Simulation summary

HISS run on Ca5S6Sr (C2/m, no. 12) finished: calculated smallest direct gap = 4.533 eV
mTASK run on Sc2SeS (R3m), (11-20) surface, 5.5 Å film finished: workfunction = 2.3 eV
rMS-RPBEl run on Mg2Pd3Sn3 (P63/mcm, no. 193), lead dopant on a magnesium site, 1 of 8 replaced finished: near-Fermi-level density of states (DOS, window half-width ≈ 0.4 eV) = 0.347 states/eV per atom
DFT-PBEsol run on Cs2GeSeTe (P21/m, no. 11) finished: separation of the closest pair of atoms = 2.406 angstrom
DFT-HSE06 run on Ca2IrPd3Sn4 (P-4m2), Bi substituting for Sn (site 1 of 3), 1 in 16 finished: near-Fermi-level density of states (DOS, window half-width ≈ 0.4 eV) = 0.381 states/eV per atom
WC run on MgZnHfO4 (Cm) finished: volume per atom = 13 Å³/atom
DFT-PBEsol run on Al2CGa (P63/mmc, no. 194), (10-10)-oriented surface, thickness t = 7.9 Å finished: near-Fermi-level density of states (DOS, window half-width ≈ 0.2 eV) = 0.151 states/eV per atom
SOGGA run on AlCu3Y2Zn4 (P-4m2, no. 115), neutral antisite copper on the zinc sublattice (site 1 of 3), 40-atom cell, chemical potentials of the pure elements (remark: doubtful: it includes the strain energy of another functional's geometry) finished: energy of formation = 0.5 eV
DFT-HSE06 run on GaN (P42/mnm, no. 136) finished: calculated widest gap in the density of states around EF = 3.192 eV, calculated occupied-unoccupied gap = 3.192 eV [measured: GaN (wurtzite, P63mc): band gap 3.4 eV (optical)]
CAM-B3LYP run on M-type GdO4Ta (C2/c, no. 15) finished: calculated widest gap in the density of states around EF = 8.810 eV, calculated occupied-unoccupied gap = 8.810 eV, maximum local spin moment = 6.936 μB
DFT-PBEsol run on SrCoNi2 (R-3m), (11-20) surface, 4.0 Å film finished: workfunction = 3.9 eV
BEEF-vdW run on ordered In0.2Ga0.8N (Cm, no. 8), aluminum dopant on a gallium site (site 3 of 4), 1 of 12 replaced (remark: doubtful: it includes the strain energy of another functional's geometry) finished: ΔE_sub = -1.9 eV
MACE-MPA-0 (machine-learned potential) run on Ge4IrPt3Sc2 (C222, no. 21), tin dopant on a germanium site (site 1 of 3), 1 of 12 replaced finished: ΔE_sub = 0.3 eV
r2SCAN+SOC run on MgLaZnIn2 (I-4m2), neutral Mg vacancy, 25-atom cell finished: near-Fermi-level density of states (DOS, window half-width ≈ 0.4 eV) = 0.416 states/eV per atom
WC run on B2 RuV (Pm-3m, no. 221), (110)-oriented surface, thickness t = 8.4 Å finished: near-Fermi-level density of states (DOS, window half-width ≈ 0.2 eV) = 1.074 states/eV per atom
WC run on Mg2PtSn (P4/mmm, no. 123), (110)-oriented surface, thickness t = 8.9 Å (remark: doubtful) finished: near-Fermi-level density of states (DOS, window half-width ≈ 0.2 eV) = 0.426 states/eV per atom